{"compound": "ThSi", "space_group": "Pm-3m", "expt.": "ThSi (Pnma): volume 24.08 Å³/atom (diffraction)", "method": "r²SCAN", "volume per atom [Å^3/atom]": 24.1}
{"compound": "FeLaO₆SrTi", "space_group": "F-43m", "system": "+1.5% uniaxial deformation along [111], cell otherwise fixed", "method": "LAK", "electronic DOS in a window of about ±0.2 eV centered on the Fermi energy [states/eV per atom]": 0.472, "electron spin polarization in an energy window around E_F [%]": -25.84, "largest atomic spin magnetic moment [Bohr magnetons]": 2.356}
{"compound": "NaCl-type holmium antimonide", "expt.": "ordered moment 9.3 μB (powder, for Ho, neutron diffraction)", "method": "r²SCAN", "electronic DOS in a window of about ±0.2 eV centered on the Fermi energy [states/eV per atom]": 0.481, "mean magnitude of the group velocity on the Fermi surface [10⁵ m/s]": 1.174, "electron spin polarization in an energy window around E_F [%]": -72.06, "largest atomic spin magnetic moment [Bohr magnetons]": 3.826}
{"compound": "RbCdBr₃ (rubidium cadmium bromide)", "space_group": "Pm-3m", "method": "PBEsol", "calculated band gap [eV]": 0.70}